Simulation summary

According to DFT (PBE), WC-type molybdenum monophosphide has an electronic DOS in a window of about ±0.2 eV centered on the Fermi energy of 0.415 states/eV per atom and an average v_F of 5.892 10⁵ m/s.

According to DFT-LDA, ZrMoCSi in R3m has an electronic DOS in a window of about ±0.2 eV centered on the Fermi energy of 0.369 states/eV per atom and an average v_F of 2.898 10⁵ m/s.

According to optB88-vdW, Au2Ge in P63/mmc has an electronic DOS in a window of about ±0.2 eV centered on the Fermi energy of 0.281 states/eV per atom.

According to r2SCAN meta-GGA, Sn3SiC2 in P3m1 has an electronic DOS in a window of about ±0.2 eV centered on the Fermi energy of 0.261 states/eV per atom.

According to r²SCAN+rVV10, CaSn2ZnSe4 in P4mm (at 2 GPa) has an electronic DOS in a window of about ±0.2 eV centered on the Fermi energy of 0.194 states/eV per atom.

According to rSCAN, AgInV2O6 in P4/mmm has an electronic DOS in a window of about ±0.2 eV centered on the Fermi energy of 0.288 states/eV per atom and a spin polarisation of the electronic states near the Fermi level of 44.54 %.

At the DFT (PBE) level, Cu2NiSnSe4 in I-4 shows an electronic DOS in a window of about ±0.2 eV centered on the Fermi energy of 0.729 states/eV per atom.

At the DFT (PBEsol) level, Ti3PtSi4 in Pm shows an electronic DOS in a window of about ±0.2 eV centered on the Fermi energy of 0.637 states/eV per atom.

At the rev-vdW-DF2 level, Ge2Ga2Se5 in P-3m1 (at 6 GPa) shows an electronic DOS in a window of about ±0.2 eV centered on the Fermi energy of 0.189 states/eV per atom.

According to r²SCAN+rVV10, PdFe2Co in P3m1 has an electronic DOS in a window of about ±0.2 eV centered on the Fermi energy of 0.608 states/eV per atom, an average v_F of 3.789 10⁵ m/s, a spin polarisation of the electronic states near the Fermi level of -54.91 % and a largest on-site spin moment of 3.026 μ_B.

According to DFT-LDA, In3Te4 in R-3m (+1.6% biaxial strain in the (0001) plane) has an electronic DOS in a window of about ±0.2 eV centered on the Fermi energy of 0.273 states/eV per atom, a strain energy per atom of 3.881 meV/atom and a ⟨σ_∥⟩ (tension positive) of 1.198 GPa.

At the DFT (PBE) level, Ti2NbAl5 in Pmm2 (-2% biaxial strain in the (100) plane) shows an electronic DOS in a window of about ±0.2 eV centered on the Fermi energy of 0.478 states/eV per atom, a strain energy per atom of 8.467 meV/atom and a ⟨σ_∥⟩ (tension positive) of -4.140 GPa.

According to DFT (PBEsol), layered perovskite Sr2MoO4 in I4/mmm (at 2 GPa) has an electronic DOS in a window of about ±0.2 eV centered on the Fermi energy of 0.347 states/eV per atom.

According to DFT (PBE), Hf2V2Si3Ge in Pm (+2.4% biaxial strain in the (001) plane) has an electronic DOS in a window of about ±0.2 eV centered on the Fermi energy of 0.632 states/eV per atom, a strain energy per atom of 12.56 meV/atom and a ⟨σ_∥⟩ (tension positive) of 5.070 GPa.

According to r2SCAN meta-GGA, CaZnGeSb2 in P-6m2 has an electronic DOS in a window of about ±0.2 eV centered on the Fermi energy of 0.293 states/eV per atom.

At the DFT (PBEsol) level, Ga4Sb3As in P-43m (+1% uniaxial strain along [001]) shows an electronic DOS in a window of about ±0.2 eV centered on the Fermi energy of 0.021 states/eV per atom, a strain energy per atom of 0.455 meV/atom and a longitudinal stress in uniaxial tension (+) or compression (−) of 0.605 GPa.

At the r2SCAN meta-GGA level, CoCuAl5 in Cm shows an electronic DOS in a window of about ±0.2 eV centered on the Fermi energy of 0.321 states/eV per atom.

According to PBE+D3, SnGe3 in R3m has an electronic DOS in a window of about ±0.2 eV centered on the Fermi energy of 0.060 states/eV per atom.

At the MS2 level, HfAl in P-6m2 (-2% uniaxial strain along [1-100]) shows an electronic DOS in a window of about ±0.2 eV centered on the Fermi energy of 1.019 states/eV per atom and an average v_F of 3.883 10⁵ m/s.

At the DFT (PBE) level, NbRu2Ti in Fm-3m (remark: doubtful) shows an electronic DOS in a window of about ±0.2 eV centered on the Fermi energy of 0.872 states/eV per atom.

According to DFT (PBE), Ni6Si2Ge in P-6 (at 5 GPa) has an electronic DOS in a window of about ±0.2 eV centered on the Fermi energy of 0.310 states/eV per atom.

According to r²SCAN+rVV10, WNb4C5 in R-3m has an electronic DOS in a window of about ±0.2 eV centered on the Fermi energy of 0.395 states/eV per atom.

According to DFT (PBE), rock-salt VN in Fm-3m has an electronic DOS in a window of about ±0.2 eV centered on the Fermi energy of 0.857 states/eV per atom, an average v_F of 4.187 10⁵ m/s, a G_VRH of 161.4 GPa, a Young's modulus (Voigt–Reuss–Hill average) of 413.7 GPa, a C12 of 167.4 GPa and a C44 of 129.9 GPa. As measured, it has a shear modulus of 159 GPa (isotropic average) and a Young's modulus of 357 GPa (NaCl type). As measured, VN (Fm-3m) has a C12 of 135 GPa (film, line-focus acoustic microscopy) and a C44 of 133 GPa (film, line-focus acoustic microscopy).

According to DFT (PBE), Ti2MoFe in P2/m (+2% uniaxial strain along [001], other dimensions held) has an electronic DOS in a window of about ±0.2 eV centered on the Fermi energy of 1.153 states/eV per atom, an average v_F of 3.053 10⁵ m/s, a spin polarisation of the electronic states near the Fermi level of -1.78 %, a largest on-site spin moment of 1.143 μ_B, a strain energy per atom of 3.545 meV/atom and a longitudinal stress in uniaxial tension (+) or compression (−) of 3.874 GPa.

According to DFT (PBEsol), InGaSe3 in R32 has an electronic DOS in a window of about ±0.2 eV centered on the Fermi energy of 0.129 states/eV per atom, a G_VRH of 18.08 GPa, a Young's modulus (Voigt–Reuss–Hill average) of 49.85 GPa, a C11 of 106.1 GPa, a C12 of 65.59 GPa and a C13 of 43.73 GPa.

At the DFT-LDA level, BiVTe4 in P-6m2 shows an electronic DOS in a window of about ±0.2 eV centered on the Fermi energy of 0.630 states/eV per atom, a spin polarisation of the electronic states near the Fermi level of -25.73 % and a largest on-site spin moment of 0.913 μ_B.

According to DFT (PBEsol), TiNbRuAl in F-43m (at 5 GPa) has an electronic DOS in a window of about ±0.2 eV centered on the Fermi energy of 1.226 states/eV per atom and an average v_F of 2.588 10⁵ m/s.

According to PBE+D3(BJ), TaSTe in P-6m2 has an electronic DOS in a window of about ±0.2 eV centered on the Fermi energy of 1.107 states/eV per atom.

According to DFT (PBE), Cd2SSe in R-3m (at 0.5 GPa) (remark: doubtful) has an electronic DOS in a window of about ±0.2 eV centered on the Fermi energy of 0.103 states/eV per atom.

According to LDA+SOC, TaMoSe4 in P-6m2 has an electronic DOS in a window of about ±0.2 eV centered on the Fermi energy of 0.402 states/eV per atom.

According to DFT (PBEsol), AgMgAuSn in F-43m (at 1.5 GPa) has an electronic DOS in a window of about ±0.2 eV centered on the Fermi energy of 0.300 states/eV per atom and an average v_F of 8.827 10⁵ m/s.

According to DFT-LDA, AgCuAl2 in P4mm has an electronic DOS in a window of about ±0.2 eV centered on the Fermi energy of 0.352 states/eV per atom.